Calculated properties

[r2SCAN+rVV10] ordered Cs₀.₅K₀.₅FeS₂ in C2: magnetic moment = 0.00 μB/atom
[r2SCAN+rVV10] CrTe2 in P63/mmc: magnetic moment = 0.00 μB/atom [expt.: CrTe2 (P-3m1): saturation moment per atom 0.7 μB (magnetisation)]
[DFT (r2SCAN)] Rb2PbNpO6 in Fm-3m: magnetic moment = 0.00 μB/atom
[r2SCAN+U] NaLaCu2F8 in I422: magnetic moment = 0.00 μB/atom
[DFT (r2SCAN)] RhRbIO₆ in P312: magnetic moment = 0.11 μB/atom
[DFT (r2SCAN)] strontium tin molybdenum oxide Sr₂SnMoO₆ in P2₁/c: magnetic moment = 0.20 μB/atom
[DFT (r2SCAN)] barium bismuth zinc oxide Ba₂BiZnO₆ in Fm3̄m: magnetic moment = 0.10 μB/atom
[DFT (r2SCAN)] Ni3Se4 in P-1: magnetic moment = 0.00 μB/atom